Computed values

GGA-PBEsol gives La8Ir3 (0001) (R-3) (12.2 Å film) a work function of 2.60 eV. r²SCAN predicts that a neutral carbon interstitial (C_i) in La3Ag5Zn6 (C2/m) (28-atom cell) has a density of states within about 0.4 eV of the Fermi level of 0.489 states/eV per atom. r²SCAN gives neutral hafnium on the gold site (Hf_Au) in Hf4AuSnN2 (P-6m2) (32-atom cell) a mean outward shift of the defect site's first shell of neighbours of 0.039 Å and a largest shift of a host atom of 0.112 Å. LDA predicts that Ba5Sb4 (001) (Cmce) (9.0 Å film) has a calculated band gap of 1.19 eV. SevenNet-0 (machine-learned potential) gives a neutral missing oxygen atom (V_O) in Ba2MgSeO6 (Fm-3m) (40-atom cell, from the pure elements) a formation energy of 2.14 eV. r²SCAN predicts that CsBiSTe (R3m) has a mean electron effective mass of 0.19 electron masses. HSE predicts that the (110) surface of Sc3CP (Cmcm) (13.3 Å film) has a density of states within about 0.2 eV of the Fermi level of 0.501 states/eV per atom. GGA-PBEsol gives Ag4TeO5 (I4/m) a lowest optical phonon at the zone centre (negative if imaginary) of 64.28 cm⁻¹. r²SCAN gives a neutral missing iron atom (V_Fe) in BaFe2C2 (I4/mmm) (25-atom cell, from the pure elements) (remark: doubtful: it includes the strain energy of another functional's geometry) a formation energy of 1.54 eV. GGA-PBEsol predicts that a neutral hydrogen interstitial (H_i) in Hf2TiSnS8 (P3m1) (36-atom cell) has a calculated widest gap near the Fermi level of 0.208 eV and a calculated gap between filled and empty levels of 0.000 eV. r²SCAN predicts that Ca2Pd2Ga (010) (C2/c) (5.6 Å film) has a density of states within about 0.2 eV of the Fermi level of 0.541 states/eV per atom. r²SCAN+rVV10 gives the (11-20) surface of Ba2RhNi (R3m) (4.2 Å film) a surface energy of 0.73 J/m². r²SCAN+D3(BJ) gives Bi2In2Sb2Te9 (C2/m) (remark: doubtful: the gap is so narrow that the bands may be crossed or inverted) a calculated band gap of 0.12 eV. PBEsol+DMFT gives CaV2O5 (P2_1/m) a largest lasting moment of a d shell in the paramagnet of 0.998 μB and a largest instantaneous moment of a d shell of 1.580 μB. r²SCAN predicts that neutral iron on the cobalt site (Fe_Co) (14-fold site) in FeCo5Ge3 (P6_3/mcm) (36-atom cell, from the pure elements) (remark: doubtful: the cells may differ in a second way, such as a distortion that only some of them made, so their differences needn't come from the stated change) has a formation energy of -1.73 eV. r²SCAN gives sodium on the titanium site (Na_Ti) in cubic Laves phase TiCo2 (1 in 8) a density of states within about 0.4 eV of the Fermi level of 1.287 states/eV per atom. r²SCAN predicts that Sc substituting for Hf in HfNiCuIn (F-43m) (1 in 8) (remark: doubtful: the average over energy may be far from the value at the Fermi level itself, and can even change the other way) has a density of states within about 0.4 eV of the Fermi level of 0.438 states/eV per atom. r²SCAN gives RbNbI6 (R-3) (remark: doubtful) a mean electron effective mass of 1.20 electron masses. r²SCAN gives a neutral Mo vacancy (site 2 of 2) in TaWMo2C4 (P3m1) (32-atom cell, from the pure elements) a formation energy of 5.73 eV. DD-r²SCANH gives Cs2La2SSe3 (P3m1) a calculated widest gap near the Fermi level of 3.705 eV and a calculated gap between filled and empty levels of 3.705 eV. mBEEF predicts that a two-dimensional structure of Zr2S3Se (Pmn2_1) (4 layers) (remark: doubtful) has an ionization potential of 6.69 eV. Measurements on ZrS1.5Se0.5 (alloy, P-3m1) find an ionisation energy of 6.74 eV ((001) face, photoemission threshold). HISS gives a neutral missing nickel atom (V_Ni) in MoNiB2 (P2_1/m) (32-atom cell) a density of states within about 0.4 eV of the Fermi level of 0.203 states/eV per atom. LDA predicts that FeCo4Ni2 (R3m) has a net magnetic moment of 1.36 μB per atom. r²SCAN predicts that the (001) surface of Ta3Ga2N (P4132) (5.2 Å film) has a mean distance to the nearest neighbour of 2.260 Å, a distance between the film's outermost nuclei of 4.414 Å and a shortest distance between two atoms of 1.971 Å.